{"formula": "CLaN2O2Y", "sg": "P3m1", "case": "at 20 GPa", "xc": "HISS+SOC", "mean atomic volume [A^3/atom]": 13.3}
{"formula": "AlF6Sb", "sg": "R-3", "xc": "r²SCAN", "mean atomic volume [A^3/atom]": 13.5}
{"formula": "CaNiSi2", "sg": "C2/m", "xc": "GGA-PBEsol", "mean atomic volume [A^3/atom]": 17.0}
{"formula": "GeS2Sc4Si", "sg": "I-4m2", "xc": "PET-OMat-S (machine-learned potential)", "mean atomic volume [A^3/atom]": 19.3}
{"formula": "Cd2Zn2S3Se", "sg": "Pmm2", "xc": "PET-OMat-S (machine-learned potential)", "mean atomic volume [A^3/atom]": 23.9}
{"formula": "Ir3Mn", "sg": "P4/mmm", "xc": "MACE-MPA-0 (machine-learned potential)", "remark": "not the ground state", "mean atomic volume [A^3/atom]": 14.1}
{"formula": "NSeTa", "sg": "R-3m", "xc": "rev-vdW-DF2", "mean atomic volume [A^3/atom]": 16.7}
{"formula": "N3P3Rb2", "sg": "Fmmm", "xc": "OFR2", "mean atomic volume [A^3/atom]": 24.1}
{"formula": "Al2BaSe6Si", "sg": "P1", "case": "+1.2% biaxial strain in the (010) plane", "xc": "MACE-MPA-0 (machine-learned potential)", "mean atomic volume [A^3/atom]": 28.0}
{"formula": "InMgPdRu", "sg": "F-43m", "case": "-1.6% biaxial strain in the (111) plane", "xc": "r2SCAN-L", "mean atomic volume [A^3/atom]": 15.9}
{"formula": "cesium strontium iodide", "sg": "Cmcm", "xc": "GGA-PBEsol", "mean atomic volume [A^3/atom]": 45.8}
{"formula": "RaPdO3", "sg": "P63mc", "xc": "GGA-PBEsol", "mean atomic volume [A^3/atom]": 15.5}
{"formula": "Ba3MoO6", "sg": "R-3", "xc": "HSE06", "mean atomic volume [A^3/atom]": 18.2}
{"formula": "CSi2Sn5", "sg": "P3m1", "xc": "mBEEF", "mean atomic volume [A^3/atom]": 26.2}
{"formula": "Mo2NbV", "sg": "Fm-3m", "xc": "r²SCAN", "mean atomic volume [A^3/atom]": 15.5}
{"formula": "rhombohedral barium bismuthate", "sg": "R-3", "case": "-1.6% uniaxial strain along [0001]", "xc": "rMS-RPBEl", "mean atomic volume [A^3/atom]": 17.0, "observed": "unstrained BaBiO3 (R-3): volume = 16.58 Å³/atom (diffraction)"}